Simulation summary

compound; space group; system; theory; atomic volume [Å3/atom]; experiment
InAl2PAs2; I-4m2; -2% uniaxial strain along [110]; r²SCAN; 23.6; -
LiBeAs; P4/nmm; +3% biaxial strain in the (100) plane; LDA; 14.4; unstrained LiBeAs (P4/nmm): volume = 14.57 Å³/atom (diffraction)
ScSbO4; I41/a, tetragonal; -; PBEsol; 11.0; -
full-Heusler TiCo2Ge; -; -1% (110) biaxial strain; PET-OMat-S (machine-learned potential); 12.3; -
ordered Ga0.5Al0.5As; Cm, monoclinic; -; LDA; 22.3; -
WRuIr2; I-4m2, tetragonal; -; HSE12s; 14.1; -
Ba2Cu2HfSe3S2; C2/m; -; HISS; 24.2; -
ScPd5P; P4/mmm, tetragonal; -; mBEEF; 15.2; -
ordered ZrS1.5Te0.5; Pm, monoclinic; -; BEEF-vdW; 27.1; -
Pb3SnS3Se; R3m; -; PET-OMAD-S (machine-learned potential); 25.8; -
BaAg2O2; I41/amd, tetragonal; -; r²SCAN; 18.5; -
Pd2InTi; P4/mmm, tetragonal; -; TPSS; 16.7; -
BaWO3; Pm-3m, cubic; -; HSE06; 13.0; -
Au2AgIn; I4/mmm, tetragonal; -; PBEsol; 17.8; -
ordered Hf0.5Zr0.5SiO4; I-4, tetragonal; -; PET-OMat-S (machine-learned potential); 10.0; -
HfV3Ga2C2; P3m1; -; rev-vdW-DF2; 13.0; -
NaHf2N3; P-3m1, trigonal; +0.5% (0001) biaxial strain; vdW-DF3-opt2; 12.7; -
Ca3GaO; Pm-3m, cubic; -; LDA; 20.3; -
HfCo2Cu; P4/mmm, tetragonal; -; r²SCAN; 12.8; -
Ti4MoAl; P4/mmm, tetragonal; -; OFR2; 16.1; -
Mg2CdHgZn2Te6; P2, monoclinic; +2.4% (001) biaxial strain; r²SCAN; 29.9; -
ordered LiCaBr1.5Cl1.5; P1, triclinic; -; optB88-vdW; 25.7; -
Li4ZnN2; R-3m; -; PET-OMat-S (machine-learned potential); 10.5; -
LiSe8; C2, monoclinic; -; HSE12s; 29.0; -
TiIrCoAl; F-43m; at 16 GPa; PBEsol; 12.4; -
LuMgNO; P4/mmm, tetragonal; +2% (110) biaxial strain; r²SCAN; 12.2; -
LaTaC2; R-3m, rhombohedral; -; PBEsol; 14.2; -
ZrNbMo; P3m1; -; optPBE-vdW; 18.7; -
WPtCu; P4/nmm, tetragonal; -; WC; 14.1; -
gallia; R-3, rhombohedral; -; r²SCAN; 10.2; Ga2O3 (C2/m): volume = 10.44 Å³/atom (273 K, diffraction)
Sc2Sb; P4/nmm; -; optB86b-vdW; 22.8; volume = 23.09 Å³/atom (293 K, diffraction)
Zr4PdPtSi4; C2/m, monoclinic; -; HSE12; 16.8; -